First-principles data

Compound, Space group, experiment, Theory, Remark, Result
CsAgZn2Cl6, C2/c, -, r2SCAN+rVV10, -, avg. Bader charge (Cs) 0.88 e; avg. Bader charge (Ag) 0.63 e; avg. Bader charge (Zn) 1.18 e; avg. Bader charge (Cl) -0.65 e
F7Tl4V, C2/m, -, r2SCAN+U, -, 46 component of the elastic stiffness tensor in Voigt notation -1.8 GPa
GaGe2Ru3Sc3, P-62m, -, r²SCAN, -, R(450 nm) 47 %; R(550 nm) 48 %; R(633 nm) 53 %; R(650 nm) 53 %
CdAm6Si2S14, P3, -, r²SCAN, -, avg. Bader charge (Cd) 0.91 e; avg. Bader charge (Am) 1.79 e; avg. Bader charge (Si) 2.72 e; avg. Bader charge (S) -1.22 e
AlAuCa4, P2_1/m, -, r²SCAN, -, electric field gradient (EFG) V_zz at aluminum nuclei 0.98 ×10²¹ V/m²; asymmetry parameter of the electric field gradient at Al 0.96; abs(C_Q) for Al 3.47 MHz; highest Al NQR frequency 0.923 MHz
aluminum chloride oxide, Pca2_1, "AlOCl (Pmmn): density 2.6 g/cm³ (powder, X-ray density, X-ray diffraction)", r2SCAN+rVV10, -, energy above the convex hull 40 meV per atom; cohesive energy 5.29 eV atom⁻¹; density ρ 2.37 g cm⁻³
Fe4PdW, F-43m, -, r²SCAN, -, closest Fe–Fe contact distance 2.36 Å; d_NN(Fe–Pd) 2.79 Å; d_NN(W–Fe) 2.79 Å
Sc6AgIn5, Cmmm, -, r²SCAN, -, 44 component of the elastic stiffness tensor in Voigt notation 56.7 GPa; 55 component of the elastic stiffness tensor in Voigt notation 58.2 GPa; 66 component of the elastic stiffness tensor in Voigt notation 26.1 GPa
Ni2Y2Zn, C2/c, -, r²SCAN, -, DOS(E_F) 0.61 per eV per atom
Rh9SrY2, R-3m, -, r²SCAN, -, width of the hyperbolic region 0.00 eV; average interband contribution to Im(ε) in the 800–2500 nm range 58
C15H12Cl2O2, P-1, -, r2SCAN+rVV10, -, CBM effective mass 11.00 m_e
Ti2VAuC, P4/mmm, -, r²SCAN, -, avg. Bader charge (Ti) 1.56 e; avg. Bader charge (V) 1.15 e; avg. Bader charge (Au) -2.09 e; avg. Bader charge (C) -2.17 e
F3O3V2, P1, -, r2SCAN+U, -, shear modulus G 45.5 GPa; E 92.4 GPa; Poisson's coefficient ν 0.02; density ρ 3.46 g cm⁻³; bulk modulus 25.5 GPa; universal anisotropic index 1.7
SbSc5Te5, C2/m, -, r2SCAN+rVV10, -, average interband contribution to Im(ε) in the 800–2500 nm range 6.1
Ca3Cu4Ni4, I-43m, -, r²SCAN, -, ω_p 1.27 eV; RMS Fermi velocity 2.66 ×10⁵ m/s; product of resistivity and mean free path 83.2 ×10⁻¹⁶ Ω m²
Ag3Ba2Ga4In, P-4m2, -, r²SCAN, -, DOS(E_F) 0.50 per eV per atom
AgAlAuPd, P4mm, -, r²SCAN, -, electric field gradient (EFG) V_zz at aluminum nuclei 0.12 ×10²¹ V/m²; asymmetry parameter of the electric field gradient at Al 0.00; abs(C_Q) for Al 0.417 MHz; highest Al NQR frequency 0.125 MHz
Al2MgS6Te, C2/c, -, r2SCAN shifted to the HSE06 gap, -, refractive index in the long-wavelength limit 2.66; electronic contribution to the dielectric constant 7.07; RI at 589 nm 2.96; Δn (long-wavelength limit) 0.172; birefringence Δn at 589 nm 0.229; photon energy at which the direct absorption coefficient reaches 1 μm⁻¹ 2.48 eV
C8H4CuN2O4, Pnma, -, r2SCAN+rVV10, -, max. atomic-sphere spin moment m_s 0.59 Bohr magnetons; total energy of the lowest non-AM ordering minus that of the lowest AM ordering -1.2 meV per magnetic atom
Ba3InZr2O9, P-3m1, -, r²SCAN, -, (ρλ)_max (worst transport axis) 42.8 ×10⁻¹⁶ Ω m²; charge-current spin polarization P_j -99 %
AlBiSr2Te5, Cmc2_1, -, r2SCAN+rVV10, -, shear modulus G 18.3 GPa; E 46.9 GPa; Poisson's coefficient ν 0.28; density ρ 5.77 g cm⁻³; bulk modulus 35.3 GPa; universal anisotropic index 0.77
Bi5O9Sr, P1, -, r2SCAN+rVV10 shifted to the HSE06 gap, -, refractive index in the long-wavelength limit 2.39; electronic contribution to the dielectric constant 5.73; RI at 589 nm 2.34; Δn (long-wavelength limit) 0.293; birefringence Δn at 589 nm 0.250; photon energy at which the direct absorption coefficient reaches 1 μm⁻¹ 1.61 eV
SrNi2Si2, Cmcm, -, r²SCAN, -, nickel 3d occupation number per atom 8.9; band center ε_3d − E_F of occupied Ni states -2.43 eV; silicon 3p occupation number per atom 3.2; band center ε_3p − E_F of occupied Si states -3.31 eV
HfPt9Sc2, P4/mmm, -, r²SCAN, -, real part ε_1 of the complex permittivity for 633 nm light 24; imaginary part of the dielectric constant at a wavelength of 633 nm 32
AuI3K, P2_1/c, volume 39.01 Å³/atom (diffraction), r2SCAN+rVV10, -, V/N 37.7 Å³/atom
Pd4AuSn, C2/m, -, r²SCAN, -, imaginary part of the dielectric constant due to interband transitions at 0.5 eV 52; imaginary part of the dielectric constant due to interband transitions at 0.75 eV 44; imaginary part of the dielectric constant due to interband transitions at 1 eV 33; imaginary part of the dielectric constant due to interband transitions at 1.25 eV 26; imaginary part of the dielectric constant due to interband transitions at 1.5 eV 22; imaginary part of the dielectric constant due to interband transitions at 2 eV 15
LaUMoO6, P-31c, -, r2SCAN+U, -, computed smallest direct gap 1.16 eV; computed band gap in the presence of spin-orbit coupling 1.04 eV
NbSe8Zr3, R-3m, -, r2SCAN+rVV10, -, abs(C_Q) for Nb 32.6 MHz; highest Nb NQR frequency 5.44 MHz
barium aluminum tantalate, Fm-3m, -, HSE, -, computed bandgap 5.18 eV
Ni2ZnZr2, P4/mbm, -, r²SCAN, "metallic, and in good metals electrons carry most of the heat", ratio of bulk modulus to shear modulus 2.87; longitudinal sound velocity 5.21 km s⁻¹; transverse sound velocity 2.54 km s⁻¹; average sound speed v_avg 2.85 km s⁻¹; characteristic Debye temperature Θ 337 K; minimum phonon thermal conductivity 0.90 W m⁻¹ K⁻¹
Ni4Pd2Pt, Cmmm, -, r²SCAN, -, total magnetic moment per atom 0.57 μB/atom
Al8MgSr3, R3m, -, r²SCAN, -, V/N 22.4 Å³/atom